Calculated properties

SiC (space group No. 156), +1.12% shear strain between [0001] and [1-100] by HSE06@PBE -> theoretical E_gap 2.61 eV [measured: unstrained SiC (6H, P63mc): band gap = 2.86 eV (298 K, indirect)]
ε-Ti2N (space group No. 136) by revPBE -> formation energy from the elements -1.36 eV atom⁻¹ [measured: formation enthalpy = -397.4 kJ/mol (handbook value quoted as experimental)]
gamma-P3N5, +2.4% biaxial strain in the (001) plane by DFT (PBEsol) -> lowest optical phonon frequency at Γ (imaginary shown as negative) 235.8 cm^-1, average ε_∞ 5.417, static refractive index n(0) averaged over directions 2.327
Ba2LaRuO6 (space group No. 2), at 5 GPa by DFT (PBE) -> net magnetization 0.30 μ_B/atom
Sr2PbMoO6 (space group Fm-3m) by PET-OMat-S (machine-learned potential) -> single-crystal elastic constant C11 199.6 GPa, single-crystal elastic constant C12 43.13 GPa, single-crystal elastic constant C44 -282.5 GPa
GaAlO3 (space group R3c) by PBE0@PBE -> theoretical E_gap 6.42 eV [measured: GaAlO3 (alloy, R-3c): band gap = 6.45 eV (film, XPS energy-loss onset)]
TaMnMoP3 (space group No. 146) by SevenNet-0 (machine-learned potential) -> formation energy from the elements -0.64 eV atom⁻¹
Sr2In2AlPb (space group P3m1), +2.4% uniaxial strain along [1-100] by DFT (PBE) -> average DOS within approximately ±0.2 eV of the Fermi level 0.539 states/eV per atom, strain energy per atom 1.430 meV per atom, uniaxial stress (tension positive) 0.746 GPa
MnFeTe2, ultrathin sheet, +2% uniaxial strain in its plane, at right angles to a shortest lattice vector by SevenNet-0 (machine-learned potential) -> strain energy per atom 1.725 meV per atom, uniaxial stress (tension positive) 0.773 N/m
Sn2Ge3Se2Te3 (space group Cm), -1.5% biaxial strain in the (001) plane by PET-OMAD-S (machine-learned potential) -> V/N 26.0 Å3/atom
cubic perovskite SrTiO3, at 12 GPa by DFT (r2SCAN) -> lowest optical phonon frequency at Γ (imaginary shown as negative) 150.6 cm^-1
cubic perovskite PbTiO3 by DFT (PBEsol) -> theoretical E_gap 1.53 eV
Zn2SSe (space group No. 31), +1.6% biaxial strain in the (010) plane, other dimensions held by DFT (PBEsol) -> lowest optical phonon frequency at Γ (imaginary shown as negative) 58.35 cm^-1
InTe, ultrathin sheet by DFT-LDA -> electron affinity (EA) 3.94 eV
CdSc2Te4 (space group No. 82) by PBE0 -> theoretical E_gap 2.97 eV
Ga2CS (space group R3m) by SevenNet-l3i5+D3(BJ) (machine-learned potential) -> formation energy from the elements -0.14 eV atom⁻¹